crystal  symmetry  case  expt.  method  result
In2GaAlSb4 (indium gallium aluminum antimonide)  P-4m2, No. 115  +2% axial strain in the [001] direction  -  r2SCAN meta-GGA  cell parameter a 4.464 angstrom; cell parameter along the c axis 12.98 angstrom; ρ_calc 5.224 g/cm^3; mean nearest-neighbour (NN) spacing 2.728 angstrom; distance from gallium to the closest atom in its first coordination shell 2.694 angstrom; distance from Ga to its farthest first-shell neighbor 2.694 angstrom
ordered Ta0.5Nb0.5N  P-6m2, No. 187  +3.6% axial strain in the [1-100] direction  -  DFT (PBE)  cell parameter a 3.029 angstrom; cell parameter along the c axis 5.757 angstrom; ρ_calc 11.21 g/cm^3; mean nearest-neighbour (NN) spacing 2.234 angstrom; distance from nitrogen to the closest atom in its first coordination shell 2.232 angstrom; distance from N to its farthest first-shell neighbor 2.281 angstrom
NaFeAs (sodium iron arsenide)  P4/nmm, No. 129  biaxially strained by -2% in the (001) plane  unstrained NaFeAs (P4/nmm): a = 3.955, c = 7.052 Å (298 K, powder X-ray diffraction)  DFT (PBE)  cell parameter a 3.875 angstrom; cell parameter along the c axis 7.119 angstrom; ρ_calc 4.776 g/cm^3; mean nearest-neighbour (NN) spacing 2.573 angstrom; distance from sodium to the closest atom in its first coordination shell 2.958 angstrom; distance from Na to its farthest first-shell neighbor 3.241 angstrom
CuIn4GaS8 (copper indium gallium sulfide)  F-43m, No. 216  biaxially strained by -1% in the (111) plane  -  DFT (PBE)  cell parameter a 10.65 angstrom; ρ_calc 4.664 g/cm^3; mean nearest-neighbour (NN) spacing 2.420 angstrom; distance from copper to the closest atom in its first coordination shell 2.327 angstrom; distance from Cu to its farthest first-shell neighbor 2.338 angstrom; lattice strain perpendicular to the (111) planes 0.727 %
Fe-Pt-Ni compound Fe6PtNi  P4/mmm, No. 123  +0.75% axial strain in the [110] direction  -  DFT (PBEsol)  cell parameter a 3.935 angstrom; cell parameter along the c axis 6.105 angstrom; ρ_calc 10.34 g/cm^3; mean nearest-neighbour (NN) spacing 2.468 angstrom; distance from nickel to the closest atom in its first coordination shell 2.444 angstrom; distance from Ni to its farthest first-shell neighbor 2.444 angstrom
Eu2CoSn2O7  P-421m  -  -  PBE+U  cell parameter a 8.489 angstrom; cell parameter along the c axis 5.704 angstrom
Cd5Zn2SSe6  R3m, No. 160  biaxially strained by +1.5% in the (10-10) plane  -  DFT (PBEsol)  cell parameter a 4.142 angstrom; cell parameter along the c axis 73.21 angstrom; ρ_calc 5.409 g/cm^3; mean nearest-neighbour (NN) spacing 2.536 angstrom; distance from sulfur to the closest atom in its first coordination shell 2.529 angstrom; distance from S to its farthest first-shell neighbor 2.555 angstrom
WMo7N8  P-6m2  -2% uniaxial strain along [1-100]  -  DFT (PBEsol)  cell parameter a 2.795 angstrom; cell parameter along the c axis 22.73 angstrom; ρ_calc 10.32 g/cm^3; mean nearest-neighbour (NN) spacing 2.129 angstrom; distance from molybdenum to the closest atom in its first coordination shell 2.114 angstrom; distance from Mo to its farthest first-shell neighbor 2.225 angstrom
LaNiHgSi  Cmmm  +2% biaxial strain in the (001) plane  -  DFT (PBE)  cell parameter a 4.322 angstrom; length of lattice vector b 18.19 angstrom; cell parameter along the c axis 4.325 angstrom; ρ_calc 8.327 g/cm^3; mean nearest-neighbour (NN) spacing 2.619 angstrom; distance from silicon to the closest atom in its first coordination shell 2.255 angstrom
beta′-AgZn  -  -  a = 3.16 Å (β', cP2)  r2SCAN meta-GGA  cell parameter a 3.142 angstrom; ρ_calc 9.275 g/cm^3; mean nearest-neighbour (NN) spacing 2.721 angstrom; distance from zinc to the closest atom in its first coordination shell 2.721 angstrom; distance from Zn to its farthest first-shell neighbor 2.721 angstrom
CsFeZn3F9 (cesium iron zinc fluoride)  P-6c2, No. 188  -  -  PBE+U  cell parameter a 7.561 angstrom; cell parameter along the c axis 11.17 angstrom
Hf2VN3 (hafnium vanadium nitride)  P2/m, No. 10  biaxially strained by -1.2% in the (001) plane  -  DFT (PBEsol)  cell parameter a 5.337 angstrom; length of lattice vector b 3.071 angstrom; cell parameter along the c axis 7.652 angstrom; ρ_calc 11.92 g/cm^3; mean nearest-neighbour (NN) spacing 2.136 angstrom; distance from hafnium to the closest atom in its first coordination shell 2.110 angstrom
HfCo6Ge6 (hafnium cobalt germanide)  P6/mmm, No. 191  -2.4% axial strain in the [1-100] direction  -  DFT (PBE)  cell parameter a 4.975 angstrom; cell parameter along the c axis 7.820 angstrom; ρ_calc 9.446 g/cm^3; mean nearest-neighbour (NN) spacing 2.454 angstrom; distance from cobalt to the closest atom in its first coordination shell 2.414 angstrom; distance from Co to its farthest first-shell neighbor 2.640 angstrom
Cd7S5Se2  R3m, No. 160  biaxially strained by -4.5% in the (0001) plane  -  DFT (PBE)  cell parameter a 4.058 angstrom; cell parameter along the c axis 75.73 angstrom; ρ_calc 5.097 g/cm^3; mean nearest-neighbour (NN) spacing 2.555 angstrom; distance from cadmium to the closest atom in its first coordination shell 2.537 angstrom; distance from Cd to its farthest first-shell neighbor 2.655 angstrom
TaMnB4 (tantalum manganese boride)  R3m, No. 160  biaxially strained by +1% in the (0001) plane  -  DFT (PBEsol)  cell parameter a 3.025 angstrom; cell parameter along the c axis 19.97 angstrom; ρ_calc 8.785 g/cm^3; mean nearest-neighbour (NN) spacing 1.915 angstrom; distance from boron to the closest atom in its first coordination shell 1.747 angstrom; distance from B to its farthest first-shell neighbor 2.036 angstrom
K2NaV6O13 (potassium sodium vanadium oxide)  C2/m, No. 12  -  -  PBE+U  cell parameter a 15.05 angstrom; length of lattice vector b 3.862 angstrom; cell parameter along the c axis 9.292 angstrom; lattice parameter β (conventional cell) 98.30 deg
wurtzite GaAs  -  -  a = 3.989, c = 6.564 Å (powder); GaAs (cubic, F-43m): density 5.32 g/cm³ (298 K)  DFT (PBEsol)  cell parameter a 4.011 angstrom; cell parameter along the c axis 6.607 angstrom; ρ_calc 5.219 g/cm^3; mean nearest-neighbour (NN) spacing 2.461 angstrom; minimum nearest-neighbour distance for Ga 2.461 angstrom
ZnGeN2  R3m, No. 160  -  -  DFT (PBEsol)  cell parameter a 3.183 angstrom; cell parameter along the c axis 15.76 angstrom; ρ_calc 5.981 g/cm^3; mean nearest-neighbour (NN) spacing 1.873 angstrom; distance from N to its farthest first-shell neighbor 2.080 angstrom
CSi2  C2/m, No. 12  biaxially strained by -1.6% in the (100) plane  -  DFT (PBE)  cell parameter a 11.35 angstrom; length of lattice vector b 3.181 angstrom; cell parameter along the c axis 4.812 angstrom; ρ_calc 2.878 g/cm^3; mean nearest-neighbour (NN) spacing 1.809 angstrom; distance from silicon to the closest atom in its first coordination shell 1.932 angstrom
Ga6AlSb7 (gallium aluminum antimonide)  Imm2, No. 44  biaxially strained by +1% in the (001) plane  -  r2SCAN meta-GGA  cell parameter a 4.391 angstrom; length of lattice vector b 30.70 angstrom; cell parameter along the c axis 6.080 angstrom; ρ_calc 5.257 g/cm^3; mean nearest-neighbour (NN) spacing 2.667 angstrom; distance from antimony to the closest atom in its first coordination shell 2.664 angstrom
CaAl2Si2-type BaCd2As2  P-3m1  -  a = 4.513, c = 7.674 Å  DFT (PBE)  cell parameter a 4.595 angstrom; cell parameter along the c axis 7.779 angstrom; ρ_calc 5.977 g/cm^3; mean nearest-neighbour (NN) spacing 2.894 angstrom
Lu3Mn2Si3 (lutetium manganese silicide)  Cmcm, No. 63  -  -  DFT (PBE)  cell parameter a 4.080 angstrom; length of lattice vector b 10.50 angstrom; cell parameter along the c axis 13.48 angstrom
TaMoS2Se2  P3m1, No. 156  biaxially strained by +3% in the (0001) plane  -  PBE+D3(BJ)  cell parameter a 3.385 angstrom; cell parameter along the c axis 24.50 angstrom; ρ_calc 6.816 g/cm^3; mean nearest-neighbour (NN) spacing 2.512 angstrom; distance from sulfur to the closest atom in its first coordination shell 2.448 angstrom; distance from S to its farthest first-shell neighbor 2.470 angstrom
Hg2NBr  R3m, No. 160  -  -  PBE+D3(BJ)  cell parameter a 3.900 angstrom; cell parameter along the c axis 21.96 angstrom; ρ_calc 8.526 g/cm^3; mean nearest-neighbour (NN) spacing 2.347 angstrom; distance from bromine to the closest atom in its first coordination shell 2.854 angstrom; distance from Br to its farthest first-shell neighbor 2.854 angstrom